DFT results

beta-GaSe (space group P63/mmc), Fe substituting for Se, 1 in 16 by HSE06+D3(BJ) (remark: doubtful: the moment doesn't fit the electron count, so bands are partly filled on this k-mesh) -> computed max. energy gap near EF 0.554 eV, computed HOMO-LUMO energy gap ΔEHL 0.000 eV, net spin magnetization integrated over the cell 3.5 μB, largest local spin magnetic moment μ_spin 3.215 μB; vs measured: undoped GaSe (P63/mmc): band gap 2.0 eV
MgBeZn₂O₄ (space group I4̄2m, #121) by HSE06 -> computed max. energy gap near EF 3.968 eV, computed HOMO-LUMO energy gap ΔEHL 3.968 eV
Li2ZnSnS4 (space group Pc), Cd substituting for Li (site 1 of 2), 1 in 8 by HSE06 -> computed max. energy gap near EF 2.887 eV, computed HOMO-LUMO energy gap ΔEHL 0.000 eV; vs measured: undoped Li2ZnSnS4 (Pc): band gap 2.87 eV (powder, diffuse reflectance)
ZrSiO₄ (space group I4₁/amd, #141), substitutional vanadium impurity at the silicon site, 1 in 8 by r²SCAN+rVV10 -> computed max. energy gap near EF 2.942 eV, computed HOMO-LUMO energy gap ΔEHL 0.354 eV; vs measured: undoped ZrSiO4 (I41/amd): band gap 7.1 eV (estimate from synchrotron-excited luminescence spectra)
AgRhF₄ (space group Cmmm, #65) by DD-r²SCANH -> computed max. energy gap near EF 3.726 eV, computed HOMO-LUMO energy gap ΔEHL 3.726 eV
ordered MoS₁.₇₅Te₀.₂₅ (space group Cm, #8), neutral missing sulfur atom (site 4 of 7), 24-atom cell by DD-PBE0 -> computed max. energy gap near EF 0.471 eV, computed HOMO-LUMO energy gap ΔEHL 0.471 eV
wurtzite CdTe (space group P6₃mc, #186) by DD-r²SCANH -> computed max. energy gap near EF 1.946 eV, computed HOMO-LUMO energy gap ΔEHL 1.946 eV; vs measured: CdTe (P63mc): band gap 1.47 eV (film, UV-Vis absorption)
V2Pt2S3Se5 (space group P1), Cr substituting for V (next to 3 S and 3 Se), 1 in 4 by HSE06 -> computed max. energy gap near EF 0.413 eV, computed HOMO-LUMO energy gap ΔEHL 0.413 eV, net spin magnetization integrated over the cell 5 μB, largest local spin magnetic moment μ_spin 2.931 μB
ordered InP₀.₅As₀.₅ (space group Cm, #8), substitutional iron impurity at the indium site (site 1 of 8), 1 in 16 by HSE12s (remark: doubtful) -> computed max. energy gap near EF 0.692 eV
ordered ZnS₀.₇₅Se₀.₂₅ (space group Cm, #8), substitutional bromine impurity at the sulfur site (site 1 of 6), 1 in 12 by HSE06 -> computed max. energy gap near EF 2.557 eV, computed HOMO-LUMO energy gap ΔEHL 0.000 eV
titanite-type CaGe₂O₅ (space group C2/c, #15), substitutional strontium impurity at the calcium site, 1 in 4 by PBEsol -> computed max. energy gap near EF 2.632 eV, computed HOMO-LUMO energy gap ΔEHL 2.632 eV
perovskite ZnGeO₃ (space group Pnma, #62), substitutional silver impurity at the zinc site, 1 in 8 by GW (G₀W₀@r²SCAN) (remark: doubtful) -> computed max. energy gap near EF 2.139 eV
LiLaC₂O₆ (space group C2/c, #15) by HSE06 -> computed max. energy gap near EF 6.896 eV, computed HOMO-LUMO energy gap ΔEHL 6.896 eV
Lu₂Si₂O₇ (space group P2₁/c, #14) by WC -> computed max. energy gap near EF 4.784 eV, computed HOMO-LUMO energy gap ΔEHL 4.784 eV; vs measured: Lu2Si2O7 (C2/m): optical gap 7.15 eV (10 K, exciton peak in synchrotron VUV luminescence excitation)
LiZn₂GaS₄ (space group I4̄2m, #121), substitutional cadmium impurity at the zinc site, 1 in 8 by DD-r²SCANH -> computed max. energy gap near EF 4.306 eV, computed HOMO-LUMO energy gap ΔEHL 4.306 eV
rhombohedral BiAlO₃ (space group R3c, #161), substitutional phosphorus impurity at the aluminum site, 1 in 8 by LDA -> computed max. energy gap near EF 1.567 eV, computed HOMO-LUMO energy gap ΔEHL 1.567 eV